PbHfO2S (space group P4/mmm), at 5 GPa
functional: DFT-PBE
change in cell volume: -4.041 %

intermetallic Li2Sr (space group Fd-3m), lattice parameters set to Li2Ca values
functional: DFT-PBEsol
remark: doubtful
D(E) averaged from about 0.2 eV below to about 0.2 eV above EF: 0.968 states/eV per atom

scandium indium nitride (Sc4InN5) (space group I4/m), -2.4% equibiaxial strain in (100), other strain components zero
functional: DFT-PBE
remark: doubtful
strain-induced change in total energy: 21.75 meV/atom

w-BN (space group P63mc), +2% biaxial strain in the (0001) plane
functional: DFT-r2SCAN
calculated minimum vertical band gap: 8.629 eV
experiment: BN (hexagonal (layered), P63/mmc): smallest direct gap = 6.42 eV (film, 300 K, photocurrent excitation spectroscopy)